DFT results

Task: estimate the r2SCAN+rVV10 result for the (0001) surface of InNaSb (P-3m1, trigonal).
Answer: surface energy γ 0.3 J/m^2

Task: estimate the r2SCAN meta-GGA result for Nb₃AlO₆ (P1, triclinic).
Answer: density 5.52 g/cm3, energy above the convex hull of competing phases 104 meV per atom and cohesive energy 6.66 eV atom⁻¹

Task: estimate the r2SCAN+rVV10 result for Mg₃Ca₆SiSb₂N₂ (P-3m1, trigonal).
Answer: incompressibility 56 GPa

Q: What does HSE06 hybrid DFT give for Mn₃MgTe₄ (P4/nmm, tetragonal)?
A: The computed band gap is 0.8 eV.

Task: estimate the r2SCAN+rVV10 result for the (10-1) surface of NbSe3 (P21/m).
Answer: electron work function 4.8 eV

Task: estimate the r2SCAN meta-GGA result for In₄CaNa₁₅O₉F₁₁ (Pm, monoclinic).
Answer: cohesive energy 4.08 eV atom⁻¹

Q: What does r2SCAN+U give for Mg5Mo2O8 (P-3)?
A: The shear modulus μ is 110 GPa and the elastic modulus (E) is 270 GPa.

Q: What does SCAN give for MgB₄ (Pnma, orthorhombic)?
A: The mean atomic volume is 9 Å³/atom.
In experiments on it, the volume is 9.04 Å³/atom (diffraction).

Task: estimate the r2SCAN meta-GGA result for AlF3 (Pnma).
Answer: incompressibility 65 GPa
Experiment gives AlF3 (R-3c) a bulk modulus of 53.06 GPa (powder, 295 K, diamond-anvil X-ray diffraction).

Task: estimate the r2SCAN+U result for NiMo2O6 (Pbcn).
Answer: magnetic moment per atom 0.0 μB/atom

Q: What does r2SCAN+U give for ZrSc₂CoO₆ (I4/mmm, tetragonal)?
A: The ΔE_f is -3.0 eV atom⁻¹.

Q: What does r2SCAN meta-GGA give for GaZrAg₂ (Fm-3m, cubic)?
A: The ΔE_f is -0.1 eV atom⁻¹.

Task: estimate the r2SCAN+rVV10 result for VScCoS₄ (C2/m, monoclinic).
Answer: mean atomic volume 19 Å³/atom

Task: estimate the r2SCANh result for MoLaN₃ (Pna2₁, orthorhombic).
Answer: computed band gap 1.8 eV

Task: estimate the r2SCAN+rVV10 result for Sc₂Mn₂S₅ (P2₁, monoclinic).
Answer: magnetic moment per atom 0.0 μB/atom

Task: estimate the r2SCAN meta-GGA result for Hf₂GeO₆ (I4₁/a, tetragonal).
Answer: mean atomic volume 11 Å³/atom

Q: What does r2SCAN meta-GGA give for Nb2Cr4C3 (Pnma)?
A: The mean atomic volume is 12 Å³/atom.

Q: What does r2SCAN+U give for Na₂Ni₂S₃O₁₂ (C2/c, monoclinic)?
A: The magnetic moment per atom is 0.0 μB/atom.

Task: estimate the PBEsol+DMFT at 600 K with a fixed double counting result for Ni₂CoCa (R-3m, rhombohedral) (double counting: fixed, bands: pbesol, kelvin: 600).
Answer: minimum of the magnetic-ion character at the VBM and at the CBM (DMFT, 0 if gapless or if the gap is set by a wide band) 0.00 %

Q: What does r2SCAN+rVV10 give for Ta2O5 (P-3c1)?
A: The mean atomic volume is 13 Å³/atom.
Measurements on Ta2O5 (Pmmm) find a volume of 12.73 Å³/atom (diffraction).

Q: What does r2SCAN meta-GGA give for TiAlLaSrO₆ (R3, rhombohedral)?
A: The mean atomic volume is 11 Å³/atom.

Task: estimate the HSE06 hybrid DFT result for GeWO₄ (C2/m, monoclinic).
Answer: ΔE_f -1.8 eV atom⁻¹

Task: estimate the r2SCAN+rVV10 result for SnSr₃N (Pm-3m, cubic).
Answer: computed band gap 0.0 eV

Task: estimate the G₀W₀@HSE06 with spin-orbit coupling result for HgNaAs (Fddd, orthorhombic).
Answer: E_inv (G0W0, negative for inverted bands) 2.65 eV, energy margin of the topological classification (G0W0) 2.65 eV and lasting inversion energy E_inv at the G_0W_0 level 2.65 eV